Calculated properties

compound & symmetry & theory & cell volume per atom [Å^3/atom] & measured \\
\hline
ZrTiO4 & P21 & PET-OMAD-S (machine-learned potential) & 11 & - \\
TiSnF8 & Cmmm & vdW-DF-cx & 13 & - \\
HfSiSe & P4/nmm & DFT-PBEsol & 18 & volume = 18.27 Å³/atom (diffraction) \\
TiGe$_{3}$As$_{4}$O$_{2}$ & P1 & MACE-MPA-0 (machine-learned potential) & 23 & - \\
PtAg2H2 & C2/m & DFT-PBE & 12 & - \\
mercury barium copper oxide (HgBa$_{2}$CuO$_{4}$) & P4/mmm & PET-OMat-S (machine-learned potential) & 19 & - \\
tin silicide (SnSi) & Cmc2$_{1}$ & DFT-PBEsol & 27 & - \\
Nb5TeSeS2 & No. 8 & GFN1-xTB (tight binding) & 17 & - \\
Cd5SSe4 & Imm2 & DFT-PBE & 29 & - \\
Bi$_{2}$Sb$_{2}$Se$_{3}$Te$_{3}$ & C2/m & PBE+D3 & 31 & - \\
RuHfSr2O6 & No. 87 & DFT-PBEsol & 13 & - \\
intermetallic Fe$_{3}$Ni$_{2}$ & R$\bar{3}$m & PET-OMat-S (machine-learned potential) & 11 & - \\
GeSc$_{2}$SeTe$_{3}$ & Imm2 & DFT-PBE & 28 & - \\
Sn$_{2}$GeSi & P3m1 & GFN1-xTB (tight binding) & 28 & - \\
tetragonal Al1 Li1 Se2 & No. 122 & DFT-r2SCAN & 23 & - \\
Ga$_{3}$PAsSb & P3m1 & DFT-PBEsol & 24 & - \\
Heusler LiIrGa$_{2}$ & - & PET-OMat-S (machine-learned potential) & 14 & volume = 13.53 Å³/atom (diffraction) \\
Pb4Se3Te & C2/m & PET-OMat-S (machine-learned potential) & 31 & - \\
LiAg$_{3}$H$_{4}$F$_{8}$ & R$\bar{3}$m & DFT-PBEsol & 12 & - \\
Na2PdH4 & I4/mmm & PET-MAD-S 1.6 (machine-learned potential) & 13 & - \\
B$_{2}$Nb$_{2}$S$_{7}$O & Cm & DFT-PBEsol & 16 & - \\
tetragonal ZrAl$_{3}$ & - & EAM (force field) & 18 & volume = 17.26 Å³/atom (diffraction) \\
intermetallic Fe$_{3}$Co$_{2}$Ni & P$\bar{3}$m1 & SevenNet-l3i5 (machine-learned potential) & 11 & - \\
anatase-type ZrO$_{2}$ & - & DFT-PBEsol & 14 & ZrO2 (P21/c): volume = 11.88 Å³/atom (diffraction) \\